Formula	Space group	System	Method	Calculated band-gap energy [eV]	observed
Ta2CSeS	No. 8	-	rVV10	0.00	-
Se (selenium)	No. 20	-	GW (G₀W₀@r²SCAN)	2.32	Se (grey (trigonal), P3121): band gap 1.8 eV
ordered Sn0.5Si0.5O2	No. 65	-	r²SCAN	2.99	-
V4GaSiN2	No. 187	-	HSE12	0.00	-
GaPSSe3	No. 1	cell parameters taken from AlPSSe3	r²SCANh	2.59	-
TiVW	No. 129	-	vdW-DF2	0.00	-
In5NP2As2	R3m	-1.6% biaxial strain in the (0001) plane	HSE	0.00	-
BaLaCuS4	No. 107	-	GGA-PBEsol	0.00	-
wurtzite-derived Mg2PN3	-	-	r²SCAN+D4	4.30	band gap 5.0 eV (powder, diffuse reflectance)
NiCo2SiGe	No. 187	under an applied pressure of 12 GPa	r²SCAN	0.00	-
Cd3SbBrCl2	No. 6	-	SCAN	0.58	-
MgZn2O3	No. 139	-1.6% (001) biaxial strain	MS-B86bl	1.56	MgZn2O3 (alloy, P63mc): band gap 3.99 eV (film, optical transmission)